First-principles data

formula, space group, system, functional, remark, computed bandgap [eV], measured
Hf2 Mo1 N2 Zr1, Amm2, -, HSE06 hybrid DFT, -, 0.00, -
Sc4NiPd2Zn, R-3m, -, r2SCAN+rVV10, -, 0.00, -
Pd2 Si3 Ti1 Zr2, Cmc2₁, -, r2SCAN+rVV10, -, 0.00, -
tetragonal scheelite BiVO4, I41/a, -1% uniaxial strain along [001], GLLB-SC, -, 3.46, -
Co1 Ni4 Pt3, Imm2, "+2% biaxial strain in the (100) plane, other dimensions held", HSE06 hybrid DFT, -, 0.00, -
AlGa3N4, Amm2, on the lattice of AlIn3N4, TPSSh, -, 1.53, "AlGa3N4 (alloy, P63mc): band gap 3.95 eV (film, 106 nm, 300 K, spectroscopic ellipsometry)"
Au1 Na1 Te2, C2/m, "+2% biaxial strain in the (001) plane, other dimensions held", DFT (PBEsol), -, 0.00, -
BaAg2TiSSe3, Cm, -, HSE06 hybrid DFT, -, 1.20, -
Ir3 Ni1 Si2, Fmmm, -, r2SCAN-L, -, 0.00, -
S2 Se4 Te4 Zr5, P3m1, -, rev-vdW-DF2, -, 0.00, -
Ag3 F7 Ge1, R3m, +3% uniaxial strain along [11-20], DFT-LDA, -, 0.48, -
Hg2Zn4S3Se3, P3m1, -, PBEsol+D3(BJ), -, 0.61, -
L12 Fe3Pt, Pm-3m, "+4.5% uniaxial strain along [110], other dimensions held", r2SCAN meta-GGA, -, 0.00, -
rock-salt YN, Fm-3m, "+1.6% biaxial strain in the (110) plane, other dimensions held", QSGW, -, 1.40, unstrained YN (Fm-3m): band gap 1.5 eV
Fe1 Nb4 Ta3, P4/mmm, spins alternating (110) planes, DFT (PBEsol), -, 0.00, -
Ga4 S1 Se1 Te2, Pm, -, HSE06+D3, -, 1.20, -
Cd2 Ge3 O8, C2/m, -, HSE06 hybrid DFT, -, 3.59, -
Al1 O6 Pb2 Ta1, P4/mmm, on the lattice of Pb2FeTaO6, evGW@r2SCAN, -, 3.38, -
Pb4SSe2Te, C2/m, +1.5% biaxial strain in the (001) plane, HSE06 hybrid DFT, "doubtful: the step to a band edge, which was taken from another method's bands, may not hold here", 0.85, -
NbPtCu4, F-43m, +1.2% biaxial strain in the (001) plane, DFT-LDA, -, 0.00, -
Lu1 Ni1 P2, P4/nmm, -, HISS, -, 0.00, -
Al2 As1 In4 P5, P3m1, +1.6% biaxial strain in the (0001) plane, DFT (PBEsol), -, 0.69, -
C₈H₆S₂, P2₁/c, -, HSE06+D3(BJ), -, 3.44, -
Cl6 O1 S1 Ti1, P-1, -, HSE06+D3(BJ), -, 3.70, -
chalcopyrite CdSnP2, I-42d, -1.5% biaxial strain in the (001) plane, HSEsol, -, 1.20, "unstrained CdSnP2 (I-42d): band gap 1.23 eV (77 K, direct, A transition, photoluminescence)"
Al4 As1 Bi6 In3, R3m, -0.8% uniaxial strain along [0001], HSE06 hybrid DFT, -, 0.00, -
ZrCoSi, Pnma, -3% biaxial strain in the (100) plane, DFT (PBEsol), -, 0.00, -
θ-Al₂O₃, -, +3.6% uniaxial strain along [100], BEEF-vdW, -, 4.57, "unstrained Al2O3 (θ, C2/m): band gap 7.4 eV"
Fe1 In5 Pd4, P4/mmm, -, PBEsol+DMFT, -, 0.00, -
A15 Nb₃Sn, Pm-3n, -, r2SCAN+SOC, -, 0.00, "band gap 0 eV (A15, a metal, no gap)"
B6 La1 Y2, R-3m, +3% biaxial strain in the (0001) plane, HSEsol, -, 0.00, -
Au1 Y2 Zn3, P4mm, -, r2SCAN meta-GGA, -, 0.00, -